Calculated properties

As measured, Ba2In2O5 (Ima2) has a volume of 16.97 Å³/atom (diffraction). Ba2In2O5 [Ima2] was studied in r2SCAN meta-GGA, where its cell volume per atom equals 17.0 Å3/atom. Within DFT (PBEsol), LiNO3 [R-3c] (+1% strain applied along the [11-20] axis) is found to have a cell volume per atom of 9.5 Å3/atom. In experiments on NbZn3 (Pm-3m), the volume is 15.22 Å³/atom (diffraction). L12 NbZn3 was studied in WC, where its cell volume per atom equals 14.6 Å3/atom. ZrCrN2 [P-6m2] was studied in DFT (PBE) (remark: doubtful), where its cell volume per atom equals 10.6 Å3/atom. ordered LiTa0.5Nb0.5O3 [C2] (+2% strain applied along the [001] axis) was studied in PET-MAD-S 1.6 (machine-learned potential), where its cell volume per atom equals 12.1 Å3/atom. RbCuTiN2 [P-4m2] was studied in vdW-DF-cx, where its cell volume per atom equals 16.5 Å3/atom. In experiments on Sb2Te3 (R-3m), the volume is 31.97 Å³/atom (302 K, diffraction). Within PBE+D3(BJ), Sb2Te3 [Immm] is found to have a cell volume per atom of 30.5 Å3/atom. Within DFT (PBE), Si5C3Ge2 [P3m1] is found to have a cell volume per atom of 13.8 Å3/atom. Pb2BiTaO6 [Amm2] was studied in SevenNet-0+D3(BJ) (machine-learned potential), where its cell volume per atom equals 16.9 Å3/atom. Hf2TiRuN4 [Pmmm] was studied in SCAN, where its cell volume per atom equals 10.6 Å3/atom. Experiment gives Ga7Te10 (R32) at ambient pressure a volume of 31.10 Å³/atom (diffraction). Ga7Te10 [R32] (under an applied pressure of 8 GPa) was studied in DFT (PBEsol), where its cell volume per atom equals 25.7 Å3/atom. Within PET-OMat-S (machine-learned potential), ordered CdS0.875Se0.125 [P3m1] is found to have a cell volume per atom of 26.6 Å3/atom. Within DFT (PBE), Fe2Co2PtNi [Amm2] ((001)-plane biaxial strain: +1%) is found to have a cell volume per atom of 12.2 Å3/atom. Within DFT (PBE), SrCdZnAs2 [P3m1] is found to have a cell volume per atom of 25.1 Å3/atom. Within DFT-LDA, ordered Sn0.25Si0.75 [P3m1] (-1.6% strain applied along the [11-20] axis) is found to have a cell volume per atom of 22.7 Å3/atom. Within MACE-MPA-0 (machine-learned potential), InGaNSb [Pmm2] (remark: doubtful: it relaxed to a cell whose proportions differ from the given one's by over 8%) is found to have a cell volume per atom of 21.5 Å3/atom. In experiments on V2C (Pbcn), the volume is 10.99 Å³/atom (diffraction). Within GFN1-xTB (tight binding), V2C [Fd-3m] is found to have a cell volume per atom of 10.9 Å3/atom. Within SevenNet-0 (machine-learned potential), B20 RuSi ((001)-plane biaxial strain: +1.2%) is found to have a cell volume per atom of 13.0 Å3/atom. Within DFT (PBE), Sc2In3GaN6 [P4mm] (+2.4% strain applied along the [001] axis) is found to have a cell volume per atom of 12.2 Å3/atom. As measured, CuZn (Pm-3m) has a volume of 12.77 Å³/atom (diffraction). Within optB88-vdW, β-brass (CuZn) [Pm-3m] is found to have a cell volume per atom of 13.3 Å3/atom. Ti3CN2 [P-3m1] ((0001)-plane biaxial strain: +1.6%) was studied in GFN1-xTB (tight binding), where its cell volume per atom equals 9.6 Å3/atom. Within DFT (PBE), RbAl3C5 [Amm2] is found to have a cell volume per atom of 22.0 Å3/atom. ScAlIn2O6 [R3] (-1.5% strain applied along the [0001] axis) was studied in PET-OMAD-S (machine-learned potential), where its cell volume per atom equals 11.1 Å3/atom. GeBiSbSe4 [R3m] was studied in rVV10, where its cell volume per atom equals 27.8 Å3/atom. Ba2ScTaO6 [P4/mmm] ((001)-plane biaxial strain: -1.2%) was studied in DFT (PBE), where its cell volume per atom equals 14.1 Å3/atom. Within DFT (PBEsol), Ni2PtCuAl2 [P-4m2] is found to have a cell volume per atom of 15.0 Å3/atom. CsSb2Se4 [P-1] was studied in DFT (PBEsol), where its cell volume per atom equals 29.9 Å3/atom. Within PET-OMat-S (machine-learned potential), PdPt2Ni [Pmmm] (-2.4% strain applied along the [010] axis) is found to have a cell volume per atom of 14.4 Å3/atom. LaIrIn5 [P4/mmm] ((001)-plane biaxial strain: +1.6%) was studied in PET-MAD-S 1.6 (machine-learned potential), where its cell volume per atom equals 24.5 Å3/atom. When AgCl (Fm-3m) is measured, the volume is 21.33 Å³/atom (diffraction). Within r2SCAN meta-GGA, rock salt AgCl is found to have a cell volume per atom of 21.3 Å3/atom. In the lab, CdO (Fm-3m) shows a volume of 12.94 Å³/atom (diffraction). zinc blende CdO was studied in DFT-LDA, where its cell volume per atom equals 15.8 Å3/atom. InGaPAs [P-4m2] (-2.4% biaxial strain in the (110) plane) was studied in DFT (PBEsol), where its cell volume per atom equals 23.4 Å3/atom.